10H-zinc sulfide (space group No. 186), (0001) biaxial strain, ε∥ = -2.4%, ε⊥ = 0
functional: GGA-PBEsol
remark: without LO-TO splitting
top optical phonon: 359 cm-1
experiment: unstrained ZnS (F-43m): highest zone-centre phonon = 278 cm⁻¹ (at 16 K, by Raman scattering)

Y4HfZrZn6 (space group No. 12)
functional: r²SCAN
remark: without LO-TO splitting
top optical phonon: 188 cm-1

Hf2Nb2CN3 (space group No. 47)
functional: r²SCAN
volume: 11 Å³/atom

MoAl2 (space group No. 65), in the unit cell of TaAl2
functional: SevenNet-l3i5 (machine-learned potential)
remark: without LO-TO splitting
top optical phonon: 345 cm-1

ZnSc4Zr (space group No. 123)
functional: rMS-RPBEl
energy of formation: -0.1 eV/atom

AlB4N5 (space group No. 82)
functional: vdW-DF2
remark: doubtful: it includes the strain energy of another functional's geometry
energy of formation: -1.3 eV/atom

Al5AsSb4 (space group No. 8)
functional: r²SCAN
hole mass (harmonic mean over directions): 0.224 m_e

MgPd3Co2 (space group No. 164)
functional: HSE06
remark: doubtful: the cell is unstable against strain in DFT
elastic constant C44: 49.53 GPa
Poisson's ratio (Hill average): 0.307
longitudinal speed of sound in a polycrystal: 4.915 km/s
transverse speed of sound in a polycrystal: 2.592 km/s
elastic Debye temperature: 354.3 K

ZnCdTe2 (space group Pmc21)
functional: LDA
energy of formation: -0.4 eV/atom

Tl2H2I3Br (space group No. 42)
functional: HSE06
lowest optical phonon at the zone centre (negative if imaginary): 11.97 cm⁻¹

SrCa2Zn (space group No. 123)
functional: r2SCAN+rVV10
energy of formation: -0.1 eV/atom

CaCd2As2 (space group No. 164)
functional: LDA
lowest optical phonon at the zone centre (negative if imaginary): 63.48 cm⁻¹

Cd2Mg4S5Se (space group No. 160)
functional: GGA-PBEsol
elastic Debye temperature: 267.7 K

RbKBi2F8 (space group C2/m)
functional: r²SCAN
lowest optical phonon at the zone centre (negative if imaginary): 40.38 cm⁻¹
mean electronic relative permittivity: 2.563
long-wavelength refractive index (mean over directions): 1.601

Sr4CdCuP2As2 (space group No. 6)
functional: GGA-PBEsol
volume: 27 Å³/atom

Hf2TaSe3Te3 (space group P3m1), -4.5% biaxial strain in the (0001) plane
functional: optB88-vdW
remark: doubtful
density of states within about 0.2 eV of the Fermi level: 0.452 states/eV per atom

Ag2BrCl (space group No. 65), in the unit cell of Na2BrCl
functional: r²SCAN
static permittivity: 8

ZrAuCuSn (space group No. 47)
functional: LDA+SOC
density of states within about 0.2 eV of the Fermi level: 0.485 states/eV per atom
mean Fermi velocity: 4.886 10⁵ m/s

TaRh2Zn (space group No. 47)
functional: r²SCAN
density of states within about 0.2 eV of the Fermi level: 0.497 states/eV per atom
mean Fermi velocity: 4.839 10⁵ m/s
Drude plasma energy (mean over directions): 5.198 eV
resistivity times mean free path, ρλ (mean over directions): 10.44 10⁻¹⁶ Ω m²

Li3CoO4 (space group No. 65)
functional: LAK
remark: not the ground state; doubtful: it includes the strain energy of another functional's geometry
energy of formation: -1.7 eV/atom

CaCO3 (space group C2/m)
functional: SevenNet-0 (machine-learned potential)
volume: 12 Å³/atom
experiment: CaCO3 (R-3c): volume = 12.27 Å³/atom (diffraction)

Sc2TiCo3 (space group No. 10)
functional: vdW-DF
theoretical band gap: 0.0 eV

B2 iron monosilicide, under 9 GPa
functional: TM
density of states within about 0.2 eV of the Fermi level: 0.316 states/eV per atom
mean Fermi velocity: 1.782 10⁵ m/s

copper diselenide (space group No. 194)
functional: HSE06
volume: 21 Å³/atom
experiment: CuSe2 (Pnnm): volume = 19.43 Å³/atom (diffraction)